Calculated properties

[PET-MAD-S 1.6 (machine-learned potential)] In₂AlPSb₂ (space group C2/m): volume = 26 Å³ per atom
[LDA] L10 NiCu (space group P4/mmm): volume = 10 Å³ per atom
[r2SCAN] Hf₂VCN₂ (space group Imm2), ε_biax = -4.5% in the (010) plane (remark: not the ground state; doubtful): volume = 10 Å³ per atom
[r2SCAN] sodium disilicate (space group P4/mmm): volume = 10 Å³ per atom [observed: Na2Si2O5 (P21/c): volume 13.09 Å³/atom (diffraction)]
[PBEsol] D022-TiGa₃: volume = 15 Å³ per atom [observed: volume 15.67 Å³/atom (diffraction)]
[MACE-MPA-0 (machine-learned potential)] Zn₂Ge₂AsP₃ (space group C2): volume = 21 Å³ per atom
[r2SCAN] Hg₂SSe (space group R3̄m): volume = 22 Å³ per atom
[rev-vdW-DF2] WMoTe₄ (space group P3̄m1), ε_biax = +2% in the (0001) plane: volume = 26 Å³ per atom
[r2SCAN] Sr₂SnTiO₆ (space group P4/mmm): volume = 13 Å³ per atom
[PET-OMat-S (machine-learned potential)] LaPd₂ (space group P6/mmm): volume = 23 Å³ per atom
[PET-OMat-S (machine-learned potential)] MnGeO3 (space group R3c), at 7.5 GPa (remark: not the ground state): volume = 10 Å³ per atom [observed: MnGeO3 (Pbca) at ambient pressure: volume 12.20 Å³/atom (diffraction)]
[PBEsol] In₅PAs₄ (space group Cm), ε_biax = -3% in the (001) plane: volume = 27 Å³ per atom